Simulation summary

platinum zinc silicide (PtZnSi) in P4/nmm, no. 129 | SevenNet-0 (machine-learned potential) (remark: doubtful: it relaxed to a cell whose proportions differ from the given one's by over 8%) | V/N 17 Å³/atom
Zr₂PdBi₃ intermetallic in P4̄m2, no. 115 | optB88-vdW | V/N 25 Å³/atom
Hg₄SSeTe₂ in Amm2, no. 38 | DFT-HSE06 | V/N 31 Å³/atom
CuYOSe in P4/nmm, no. 129, at 5 GPa | SevenNet-l3i5 (machine-learned potential) | V/N 16 Å³/atom
Sn3Ge5 in I-42m | DFT-HSE06 | V/N 22 Å³/atom
CsAuO2 in C2/m | SevenNet-0+D3(BJ) (machine-learned potential) | V/N 21 Å³/atom
KGaSn intermetallic in P6₃/mmc, no. 194 | DFT (LDA) | V/N 30 Å³/atom
hafnium nitride (Hf₃N₂) in C2/m, no. 12 | SCAN+rVV10 | V/N 14 Å³/atom
mercury selenide (HgSe) in Pnma, no. 62 | HSE06+D3(BJ) | V/N 26 Å³/atom [expt.: HgSe (F-43m): volume 27.98 Å³/atom (diffraction)]
silver indium germanide (Ag₃In₂Ge) in P6/mmm, no. 191 | HISS | V/N 22 Å³/atom
ordered In₀.₇₅Al₀.₂₅P in Amm2, no. 38 | DFT (LDA) | V/N 24 Å³/atom
beta-Ge3N4 in P63/m, -1% biaxial strain in the (10-10) plane | DFT-PBEsol | V/N 12 Å³/atom
TaPdZn₂ intermetallic in P4/mmm, no. 123 | r2SCAN+SOC | V/N 15 Å³/atom
Co₂CaBP in I4mm, no. 107 | DFT-HSE06 | V/N 13 Å³/atom
Ga₂InBAsP₃ in Cm, no. 8 | MS1 | V/N 20 Å³/atom
Ca₆S₅Se in C2/m, no. 12, at 2 GPa | DFT-r2SCAN | V/N 23 Å³/atom
TiAg₄Te₂S₂ in C2, no. 5 | DFT-PBEsol | V/N 24 Å³/atom
silver gallium selenide (AgGaSe₂) in P3m1, no. 156 | rev-vdW-DF2 | V/N 26 Å³/atom [expt.: AgGaSe2 (I-42d): volume 24.42 Å³/atom (diffraction)]
MgCuZn2 in I-4m2 | DFT-PBEsol | V/N 14 Å³/atom
LiTiRhPb intermetallic in F4̄3m, no. 216 | PET-OMAD-S (machine-learned potential) | V/N 16 Å³/atom
HfTiS2Se2 in P3m1 | rVV10 | V/N 23 Å³/atom
cesium palladium sulfide (Cs₂PdS₂) in Immm, no. 71 | PET-OMAD-S (machine-learned potential) | V/N 28 Å³/atom
ordered Mo₀.₅W₀.₅Se₂ in P6̄m2, no. 187 | HSE06+D3(BJ) | V/N 19 Å³/atom
In₄GaAs₃N₂ in Imm2, no. 44 | PET-OMat-S (machine-learned potential) | V/N 22 Å³/atom
scandium indium bismuth oxide (ScInBiO₂) in I4mm, no. 107, (001) in-plane biaxial strain of +2.4% | MACE-MPA-0 (machine-learned potential) | V/N 19 Å³/atom
HgCd₄SSe₄ in R3m, no. 160, (0001) in-plane biaxial strain of -0.8% | DFT (LDA) | V/N 26 Å³/atom
cobalt platinum fluoride (CoPtF₆) in R3̄, no. 148, (101̄0) in-plane biaxial strain of +0.8% | DFT-HSE06 | V/N 13 Å³/atom [expt.: unstrained CoPtF6 (R-3): volume 12.46 Å³/atom (diffraction)]
nickel boride (Ni₂B) in I4/mcm, no. 140, [001] axis strained uniaxially by +1.2% | OFR2 | V/N 9 Å³/atom [expt.: unstrained Ni2B (I4/mcm): volume 8.82 Å³/atom (diffraction)]
HfV₄ intermetallic in C2/m, no. 12 | DFT-PBEsol | V/N 15 Å³/atom
ordered ZnSe₀.₅Te₀.₅ in I4̄2d, no. 122 | DFT-PBEsol | V/N 25 Å³/atom
ZrHfBa₂Si₂O₁₀ in P1̄, no. 2 | OFR2 | V/N 13 Å³/atom
IrPt₂ intermetallic in Immm, no. 71 | optB86b-vdW | V/N 15 Å³/atom